Calculated properties

## cesium tin telluride Cs2SnTe3 (C2/m)
HSE06 results
computed least direct gap: 1.83 eV
computed band gap with spin-orbit coupling: 1.61 eV
density: 4.19 g/cm³
energy above competing phases: -10 meV/atom

## Ga3O3N (P63/m)
HSE06 results
computed least direct gap: 1.47 eV
density: 4.93 g/cm³
energy above competing phases: 80 meV/atom

## barium aluminum antimonide Ba3Al2Sb4 (Pnma)
HSE06 results
computed least direct gap: 1.22 eV
density: 5.01 g/cm³
energy above competing phases: 4 meV/atom

## monoclinic yttrium oxytungstate
HSE06 results
computed least direct gap: 4.96 eV
density: 6.82 g/cm³
energy above competing phases: -25 meV/atom
lab value: Y2WO6 (P21/m): density = 6.63 g/cm³

## Ta2O3(SeO3)2 (C2/m)
HSE06 results
computed least direct gap: 4.69 eV

## (PH4)Cl·3HF (P1)
HSE06 results
computed least direct gap: 7.17 eV

## ditungsten pentoxide (C2/c)
r2SCAN+U results
computed least direct gap: 0.74 eV

## Ca3Zn4ON4 (R-3m)
r2SCAN results
computed least direct gap: 1.47 eV

## Ge3SiO8 (C2/m)
HSE06 results
computed least direct gap: 4.44 eV
computed band gap with spin-orbit coupling: 4.44 eV

## mercury(II) metavanadate (Pbca)
r2SCAN+D4 results
computed least direct gap: 2.33 eV

## yttrium niobate (P2/c)
HSE06 results
computed least direct gap: 5.32 eV
computed band gap with spin-orbit coupling: 4.97 eV
lab value: YNbO4 (C2/c): optical gap = 4.4 eV (at an unstated temperature, from Tauc plots of transmittance, on a single crystal), optical gap = 4.4 eV (luminescence excitation spectrum)

## KCuCrO4F (Pna21)
HSE06 results
computed least direct gap: 3.02 eV